Calculated properties

KHCO₂ [Cmcm]
functional: r2SCAN meta-GGA
theoretical minimum vertical gap between the valence and conduction bands: 4.79 eV

perovskite LaTiO₂N [Imma]
functional: HSE06 hybrid DFT
theoretical minimum vertical gap between the valence and conduction bands: 2.07 eV
mass per unit volume: 6.40 g/cm^3

BaBeF₄ [F-43m]
functional: HSE06 hybrid DFT
theoretical minimum vertical gap between the valence and conduction bands: 8.01 eV

LaCuOTe [P4/nmm]
functional: HSE06 hybrid DFT
theoretical minimum vertical gap between the valence and conduction bands: 2.17 eV
measured: band gap = 2.4 eV (powder, optical measurement)

SrNiWO6 [P312]
functional: r2SCAN+U
theoretical minimum vertical gap between the valence and conduction bands: 2.05 eV

LaBi3O2Se4 [R3m]
functional: HSE06+D3
theoretical minimum vertical gap between the valence and conduction bands: 1.26 eV
mass per unit volume: 7.95 g/cm^3

Sr₃La₂Al₂O₉ [I4/mmm]
functional: HSE06 hybrid DFT
theoretical minimum vertical gap between the valence and conduction bands: 4.28 eV

kieserite-type ZnSeO₄·H₂O
functional: r2SCAN meta-GGA
theoretical minimum vertical gap between the valence and conduction bands: 3.68 eV

delafossite AgScO₂
functional: DFT (PBE)
theoretical minimum vertical gap between the valence and conduction bands: 2.88 eV

LiNbN₂ [Fdd2]
functional: r2SCANh
theoretical minimum vertical gap between the valence and conduction bands: 1.85 eV
mass per unit volume: 5.25 g/cm^3

Ba2LaIrO6 [C2/m]
functional: HSE06 hybrid DFT
theoretical minimum vertical gap between the valence and conduction bands: 1.32 eV
mass per unit volume: 7.46 g/cm^3
energy above the lowest-energy combination of other phases: -27 meV atom⁻¹

K2Na4(O2)3 [P-6m2]
functional: HSE06 hybrid DFT
theoretical minimum vertical gap between the valence and conduction bands: 3.55 eV
mass per unit volume: 2.53 g/cm^3
energy above the lowest-energy combination of other phases: 19 meV atom⁻¹

Mn₂CoH₅ [I4mm]
functional: r2SCAN meta-GGA
theoretical minimum vertical gap between the valence and conduction bands: 1.28 eV

LiSrVO₄ [Cc]
functional: HSE06 hybrid DFT
theoretical minimum vertical gap between the valence and conduction bands: 5.64 eV

BaFeO₃ [R3m]
functional: r2SCAN meta-GGA
theoretical minimum vertical gap between the valence and conduction bands: 0.85 eV

CsTlSn₂Se₆ [P1]
functional: HSEsol
theoretical minimum vertical gap between the valence and conduction bands: 1.98 eV
mass per unit volume: 5.39 g/cm^3
energy above the lowest-energy combination of other phases: 16 meV atom⁻¹

K₂PtTe₂ [Immm]
functional: HSE06 hybrid DFT
theoretical minimum vertical gap between the valence and conduction bands: 2.19 eV

Zn₂SnSeS₃ [Cm]
functional: HSE06 hybrid DFT
theoretical minimum vertical gap between the valence and conduction bands: 2.00 eV
mass per unit volume: 4.30 g/cm^3

CoO(OH) [Pca2₁]
functional: HSE06 hybrid DFT
theoretical minimum vertical gap between the valence and conduction bands: 3.73 eV

barite-type EuSO₄
functional: r2SCAN meta-GGA
theoretical minimum vertical gap between the valence and conduction bands: 1.87 eV

Hg₇Ga₁₁Ge₇P₂₅ [P1]
functional: HSE06 hybrid DFT
theoretical minimum vertical gap between the valence and conduction bands: 1.40 eV

LuAgSe2 [R-3m]
functional: HSE06 hybrid DFT
theoretical minimum vertical gap between the valence and conduction bands: 3.14 eV

Cu₂HgSiS₄ [Pmn2₁]
functional: HSE06 hybrid DFT
theoretical minimum vertical gap between the valence and conduction bands: 1.64 eV

Mg₂NiH₄ [I-42m]
functional: HSE06 hybrid DFT
theoretical minimum vertical gap between the valence and conduction bands: 2.72 eV
measured: Mg2NiH4 (low-temperature monoclinic, C2/c): band gap = 1.68 eV (powder, resistivity and reflection)